{"formula": "NbAu2Ag", "case": "(110) surface slab, around 8 Å in thickness", "xc": "r2SCAN meta-GGA", "workfunction [eV]": 4.5}
{"formula": "GdPd2Si", "sg": "Pnma", "case": "(100) surface, 3.7 Å film", "xc": "HISS", "remark": "doubtful", "workfunction [eV]": 2.6}
{"formula": "Y2PdGe2(100) surface", "sg": "P4/mbm, tetragonal", "case": "13.5 Å slab", "xc": "DFT (PBEsol)", "workfunction [eV]": 3.3}
{"formula": "Mg2LaPt2(100) surface", "sg": "I4/mmm, tetragonal", "case": "4.1 Å slab", "xc": "DFT (PBEsol)", "workfunction [eV]": 3.5}
{"formula": "Lu2CAt2", "sg": "P-3m1, trigonal", "case": "two-dimensional crystal, 3 layers thick", "xc": "rVV10", "workfunction [eV]": 4.4}
{"formula": "Cu11Al(10-10) surface", "sg": "P-62m, hexagonal", "case": "11.4 Å slab", "xc": "r2SCAN+D3(BJ)", "workfunction [eV]": 4.4}
{"formula": "SnGeIn4Te8", "sg": "C2/m", "case": "sheet, 1 layer", "xc": "r2SCAN+rVV10", "workfunction [eV]": 5.2}
{"formula": "DyNiIn2(010) surface", "sg": "Cmcm, orthorhombic", "case": "10.2 Å slab", "xc": "PBEsol+SOC", "workfunction [eV]": 3.2}
{"formula": "Rh6Zn5B", "sg": "Immm", "case": "(001) surface, 6.1 Å film", "xc": "DFT (PBEsol)", "workfunction [eV]": 4.8}
{"formula": "TbIr2Ge2", "case": "(100) film, about 8 Å thick", "xc": "DFT (PBEsol)", "workfunction [eV]": 4.3}
{"formula": "Nb4ZnSnC2(11-20) surface", "sg": "P-6m2, hexagonal", "case": "6.3 Å slab", "xc": "r2SCAN meta-GGA", "workfunction [eV]": 3.7}
{"formula": "ordered Hf0.5Zr0.5Ga(110) surface", "sg": "I41md, tetragonal", "case": "8.1 Å slab", "xc": "HSE06 hybrid DFT", "workfunction [eV]": 4.4}
{"formula": "Cu2PSe4(101) surface", "sg": "I-42m, tetragonal", "case": "14.5 Å slab", "xc": "r2SCAN meta-GGA", "workfunction [eV]": 5.5}
{"formula": "Pt2PdSi4(10-11) surface", "sg": "R-3m, rhombohedral", "case": "9.9 Å slab", "xc": "DFT (PBEsol)", "workfunction [eV]": 4.9}
{"formula": "Ir4Ni5(110) surface", "sg": "I4/mmm, tetragonal", "case": "16.5 Å slab", "xc": "vdW-DF2", "workfunction [eV]": 5.1}
{"formula": "AuCuSn2(11-20) surface", "sg": "R-3, rhombohedral", "case": "7.3 Å slab", "xc": "DFT (PBEsol)", "workfunction [eV]": 4.3}
{"formula": "copper bismuth oxide(100) surface", "sg": "I4/mmm, tetragonal", "case": "7.8 Å slab", "measured": "Bi2CuO4 (P4/ncc): work function 5.79 eV (film, UPS secondary-electron cutoff)", "xc": "r2SCAN meta-GGA", "workfunction [eV]": 5.1}
{"formula": "In2AlPAs2(10-10) surface", "sg": "P-3m1, trigonal", "case": "13.4 Å slab", "xc": "HSE06 hybrid DFT", "workfunction [eV]": 4.6}
{"formula": "ZrNbMn4(10-10) surface", "sg": "P-3m1, trigonal", "case": "12.5 Å slab", "xc": "TASK", "workfunction [eV]": 3.6}
{"formula": "NiAs-type TiSe", "sg": "P63/mmc", "case": "(11-20) surface, 6.7 Å film", "xc": "HSE06 hybrid DFT", "workfunction [eV]": 3.9}
{"formula": "Sc2FePt", "case": "(110) surface slab, around 11 Å in thickness", "xc": "DFT (PBEsol)", "workfunction [eV]": 4.0}
{"formula": "Zr2WSi2(100) surface", "sg": "P4/mbm, tetragonal", "case": "10.0 Å slab", "xc": "HSE06 hybrid DFT", "workfunction [eV]": 3.9}
{"formula": "Zr4ZnGaC2(11-20) surface", "sg": "P-6m2, hexagonal", "case": "6.6 Å slab", "xc": "r2SCAN+SOC", "workfunction [eV]": 2.9}
{"formula": "L12 MnNi3(311) surface", "case": "6.3 Å slab", "xc": "r2SCAN meta-GGA", "workfunction [eV]": 4.3}
{"formula": "Ca3Mg2Al", "case": "(110) surface slab, thickness of about 11 Å, with substitution of the outermost Ca by La", "xc": "r2SCAN meta-GGA", "workfunction [eV]": 3.1}
{"formula": "Zr2TiTe6", "case": "Zr_Te× (next to 2 Ti and 1 Zr) in a sheet, 27-atom supercell", "xc": "r2SCAN+SOC", "remark": "doubtful", "workfunction [eV]": 4.8}
{"formula": "Sc3Pd2(110) surface", "sg": "P4/mmm, tetragonal", "case": "9.2 Å slab", "xc": "r2SCAN meta-GGA", "workfunction [eV]": 3.4}
{"formula": "AuSn3Sb(100) surface", "sg": "P21/c, monoclinic", "case": "9.6 Å slab", "xc": "r2SCAN meta-GGA", "workfunction [eV]": 4.4}
{"formula": "Sc2NiIn2Sn4(110) surface", "sg": "Cmmm, orthorhombic", "case": "12.4 Å slab", "xc": "SG4", "workfunction [eV]": 3.9}
{"formula": "Ti4MnRh3", "sg": "P4/mmm", "case": "(110) surface, 4.2 Å film", "xc": "DFT (PBEsol)", "workfunction [eV]": 4.3}
{"formula": "HfNb2MoC4", "sg": "C2/m", "case": "(010) surface, 6.3 Å film", "xc": "r2SCAN meta-GGA", "workfunction [eV]": 3.9}
{"formula": "In2Ga6Se7S", "case": "Br substituting for Se (site 1 of 7) in a sheet, 1 in 14", "xc": "DFT (PBEsol)", "remark": "doubtful", "workfunction [eV]": 3.9}